Calculated properties

Within MACE-MPA-0 (machine-learned potential), hafnium tungsten silicide (HfWSi₄) (F222) is found to have a bulk modulus of 187 GPa.
Within HSE06@PBE, ordered InSe₀.₇₅S₀.₂₅ (Cm) is found to have a theoretical band gap of 1.14 eV.
Within PBEsol0, anatase hafnium oxide (I4₁/amd) is found to have a theoretical band gap of 6.81 eV. Experimentally, HfO2 (phase not stated) has a band gap of 5.6 eV.
ordered In₀.₅Al₀.₅BN₂ (Pm) was studied in r2SCAN meta-GGA, where its volume equals 10.3 Å³ per atom.
Within LDA+U, a sheet of nickel oxide (NiO) is found to have a net moment of 0.64 μB per atom.
ordered Ge₀.₂Si₀.₈ (R3m) was studied in DFT (PBEsol), where its lattice constant a equals 3.872 Å, its lattice constant c equals 47.37 Å, its density equals 2.996 g/cm³, its mean distance to the nearest neighbour equals 2.359 Å, its shortest distance from Si to its first shell of neighbours equals 2.347 Å and its longest distance from Si to its first shell of neighbours equals 2.401 Å.
Within DFT-LDA, SnReO5 (Amm2) is found to have a largest spin moment on one atom of 0.004 μB.
Within DFT-LDA, La2RuSbO6 (Fm-3m) is found to have a density of 7.758 g/cm³, a mean distance to the nearest neighbour of 2.159 Å, a lattice constant a of 7.994 Å and a mean distance from the Sb site to its 6 nearest neighbours of 1.990 Å.
silver antimonide (Ag₃Sb) (Pmmn) (+2% isotropic strain within the (010) plane) was studied in DFT (PBE), where its longest distance from Sb to its first shell of neighbours equals 3.180 Å and its strain normal to the (010) plane equals -2.039 %.
post-perovskite gallium oxide was studied in SevenNet-l3i5 (machine-learned potential), where its volume equals 9.7 Å³ per atom. Experimentally, Ga2O3 (C2/m) has a volume of 10.44 Å³/atom (273 K, diffraction).
B1 scandium nitride ((001) plane strained biaxially by +4.5%, remaining dimensions unchanged) was studied in SevenNet-0 (machine-learned potential) (remark: without LO-TO splitting), where its top optical phonon equals 215 cm⁻¹. When ScN (Fm-3m) is measured, the highest zone-centre phonon is 340.7 cm⁻¹ (film, spectroscopic ellipsometry).
ordered Mg₀.₃₇₅Cd₀.₁₂₅Zn₀.₅O (Pm) (+4.5% shear deformation between [001] and [010]) was studied in r²SCAN+D3(BJ), where its mean electron mass equals 0.25 electron masses.